First-principles data

- orthorhombic Be3ZnTe4 (Pmn2_1, No. 31): r2SCAN total magnetic moment per atom 0.00 μB/atom
- tetragonal BeAg2GeSe4 (I-4, No. 82): HSE06 with spin-orbit coupling where it matters, averaged at 300 K, over all directions direction-averaged hole mass from HSE06 0.59 mₑ
- rhombohedral Mg5Ba5Li4K6H30 (R3m, No. 160): r2SCAN incompressibility 29 GPa
- Cs2Hg3C22 (Cmmm): r2SCAN ρ 4.96 g cm⁻³, cohesion energy 6.33 eV/atom, DOS at EF 0.245 per eV per atom
- monoclinic WLiCsO4 (Cc, No. 9): r2SCAN ρ 4.48 g cm⁻³, decomposition energy ΔEd (compound minus competing phases) -25 meV atom⁻¹, cohesion energy 5.51 eV/atom
- PbIn15Se8S16 (Pm): HSEsol total magnetic moment per atom 0.00 μB/atom
- hexagonal Mo2WC3 (P-62m, No. 189): r2SCAN incompressibility 377 GPa
- cubic TcZn3Mg12Te16 (I-43m, No. 217): r2SCAN formation energy per atom -0.84 eV/atom
- tetragonal TaNaO3 (P4/mbm, No. 127): r²SCAN+rVV10 total magnetic moment per atom 0.00 μB/atom
- monoclinic RhGa7O11F2 (C2/m, No. 12): r²SCAN+rVV10 total magnetic moment per atom 0.00 μB/atom
- CrVO4-type InPO4 (Cmcm, No. 63): derived from a search for surface states (r²SCAN) surface band gap as a percentage of the bulk gap at the semi-local level 94 %
- tetragonal Al2TiSi (I-4m2, No. 119), (112)-oriented surface: the study of adsorption in BEEF-vdW (on RPBE's structures) σ_BEEF-vdW(ΔE_ads(H)) 0.09 eV, σ_BEEF-vdW(ΔE_ads(N)) 0.39 eV, BEEF-vdW error estimate for the adsorption energy of hydrogen relative to that of nitrogen 0.32 eV
- tetragonal CdSe2 (P-42_1m, No. 113): r²SCAN+rVV10 shear modulus G 12 GPa, Young's modulus (Y) 32 GPa
- monoclinic Nb4AlLaSr3SiO14 (P2_1, No. 4): r2SCAN incompressibility 125 GPa
- hexagonal Ta4Si3N8 (P6_3/mmc, No. 194): TASK calculated Eg,dir^TASK − Eg,fund^TASK 0.23 eV
- monoclinic Y4K3Te8 (C2/m, No. 12): r²SCAN+rVV10 ρ 4.70 g cm⁻³, cohesion energy 4.24 eV/atom
- monoclinic LuGdSiO5 (P2_1/c, No. 14): PBEsol ΔSCF, scaled to measurement position of the lowest-energy 4f-5d absorption band of trivalent cerium 3.39 eV, emission energy Eem of the 5d → 4f transition of Ce³⁺ 2.90 eV
- tetragonal InMgCaLiTe4 (I-4, No. 82): r²SCAN+rVV10 ρ 4.04 g cm⁻³, decomposition energy ΔEd (compound minus competing phases) 106 meV atom⁻¹, cohesion energy 3.29 eV/atom
- FeSc15O24 (R-3): r2SCAN incompressibility 183 GPa
- tetragonal SnIn2CdP4 (I-42m, No. 121): r²SCAN+rVV10 calculated minimum vertical gap between the valence and conduction bands 0.93 eV
- monoclinic Pd3Ni2 (C2/c, No. 15), (13-1)-oriented surface: r2SCAN vacuum work function 4.68 eV
- monoclinic AlGaZnGeN4 (P2_1, No. 4), Cu_Al: the study of a defect in HSE06 (with r²SCAN's lattice and size correction) depth of the defect donor level from the conduction band edge (HSE06 hybrid functional) 3.38 eV, HSE06 defect acceptor level above the VBM 0.91 eV, depth of the deepest CTL from the closest band edge (HSE06 hybrid functional) 0.91 eV
- monoclinic Ba3Si2O7 (C2/c, No. 15): r2SCAN ρ 4.72 g cm⁻³, decomposition energy ΔEd (compound minus competing phases) 72 meV atom⁻¹, cohesion energy 6.13 eV/atom
- orthorhombic WTe2 (Pnma, No. 62): r²SCAN+D4 energy per unit area required to peel a layer from the bulk 18.3 meV/Å^2